Task: estimate the PET-OMat-S (machine-learned potential) result for Cu3P [Pm-3m].
Answer: cell volume per atom 20.7 A^3/atom
In the lab, Cu3P (P63cm) shows a volume of 12.61 Å³/atom (diffraction).

Task: estimate the HSE06 hybrid DFT result for orthorhombic NbKO3 (P = 2.5 GPa).
Answer: lattice parameter a 3.938 Å, lattice constant b 5.664 Å, unit-cell parameter c 5.689 Å, density ρ 4.711 g/cm^3, average nearest-neighbor distance 2.058 Å and shortest bond length from Nb to its first coordination sphere 1.861 Å
When NbKO3 (distorted perovskite, Amm2) at ambient pressure is measured, the density is 4.62 g/cm³. When NbKO3 (perovskite, Amm2) is measured, a = 4.007 Å (on the paper's own axes).